First-principles data

With r2SCAN, we obtain for HfZr7 (Immm, #71) (-1.2% (100) biaxial strain) an electronic density of states near the Fermi level (within about 0.2 eV) of 0.955 states/eV per atom, a strain energy E_s of 4.698 meV atom⁻¹ and an average in-plane normal stress (+ tensile, − compressive) of -2.713 GPa.
With HSE06+D3(BJ), we obtain for InGaS3 (Cmc21, #36) (-2.4% (010) biaxial strain) a calculated E_gap of 3.13 eV. Measurements on unstrained InGaS3 (P61) find a band gap of 2.73 eV (imaging spectroscopic ellipsometry).
Calculations on NiAs-type AuSn (+0.75% axial strain in the [0001] direction) with AM05 yield an average volume per atom of 22.9 Å^3/atom. Experimentally, unstrained AuSn (P63/mmc) has a volume of 22.35 Å³/atom (diffraction).
Calculations on WSO6 (Cmmm, #65) with r2SCAN yield an average volume per atom of 11.9 Å^3/atom.
With EAM (force field), we obtain for Pt4Ni (I4/mmm, #139) an average volume per atom of 14.1 Å^3/atom.
Calculations on Cu7S5SeTe (R3m, #160) (P = 12 GPa) with r2SCAN yield a relative change in volume ΔV/V_0 of -11.01 %.
Calculations on WNb4 (C2/m) with RPA@r2SCAN yield a ΔH_f of 0.00 eV atom⁻¹.
With r2SCAN-L, we obtain for inverse perovskite Sc3InN (P = 1.5 GPa) an electronic density of states near the Fermi level (within about 0.2 eV) of 0.498 states/eV per atom.
With sX-LDA, we obtain for Hf4TiSSe9 (P3m1, #156) a calculated E_gap of 0.57 eV.
Calculations on half-Heusler NiMnSb (F-43m, #216) (+0.75% (001) biaxial strain) with WC yield a magnetization M of 1.33 Bohr magnetons per atom. Measurements on unstrained NiMnSb (C1_b half-Heusler, F-43m) find a saturation moment per atom of 1.33 μB.
Calculations on CuIn4ScO8 (F-43m, #216) (at the lattice parameters of CuIn4AlO8) with r2SCAN yield an average nearest-neighbor distance of 2.057 angstrom and an average Sc-site bond length (4 nearest neighbors) of 2.018 angstrom.
With MN12-SX, we obtain for CdPb3Se2Te2 (R3m, #160) a calculated min. direct gap of 1.439 eV.
With r2SCAN, we obtain for Mg2SnO4 (C2/m, #12) (+1.5% axial strain in the [100] direction) a calculated E_gap of 3.12 eV.
Calculations on Y3InS6 (Cmc21) with PBEsol yield an average volume per atom of 22.8 Å^3/atom.
Calculations on Zn4InAlO7 (P63/mmc, #194) (-1.6% axial strain in the [1-100] direction) with r2SCAN yield a m_e* of 0.27 m_e.
Calculations on Sc8AsP3S4 (R-3m, #166) with HISS yield an electronic density of states near the Fermi level (within about 0.4 eV) of 0.286 states/eV per atom.
With r2SCAN, we obtain for GeSc2S4 (Cccm, #66) a ΔH_f of -1.52 eV atom⁻¹.
Calculations on MgSc2Sn2 (P4/mbm, #127) (at the lattice parameters of MgSc2Ge2) with r2SCAN yield an electronic density of states near the Fermi level (within about 0.2 eV) of 0.349 states/eV per atom.
With PBEsol, we obtain for BaSe2S (P-421m, #113) a m_e* of 0.40 m_e.
With PBEsol, we obtain for NbPt5Zn2 (I4/mmm) (-3% biaxial strain in the (001) plane) an electronic density of states near the Fermi level (within about 0.2 eV) of 0.353 states/eV per atom, a strain energy E_s of 27.06 meV atom⁻¹ and an average in-plane normal stress (+ tensile, − compressive) of -10.84 GPa.
Calculations on InGa4AlP6 (Pmm2, #25) with PET-MAD-S 1.6 (machine-learned potential) (remark: without LO-TO splitting) yield a highest Γ-point phonon frequency of 455 cm-1.
With PBEsol, we obtain for Au2CdGeS4 (Pmn21, #31) (+1.6% (100) biaxial strain) a strain energy E_s of 1.736 meV atom⁻¹ and an average in-plane normal stress (+ tensile, − compressive) of 0.839 GPa.
Calculations on Sr2ScNbO6 (Fm-3m, #225) with SevenNet-l3i5 (machine-learned potential) yield a longitudinal acoustic velocity (polycrystalline average) of 7.294 km s⁻¹, a speed of sound (shear waves, polycrystal) of 4.120 km s⁻¹ and a Θ_D (elastic) of 569.7 K.
With PBEsol+DMFT, we obtain for CoAl3 (P63/mmc, #194) (+2.25% axial strain in the [0001] direction) a maximum dynamically screened moment of a d shell in the paramagnetic state of 0.041 Bohr magnetons, a maximum equal-time d-shell moment of 1.316 Bohr magnetons and a ratio of the quasiparticle effective mass to the band mass of 1.119.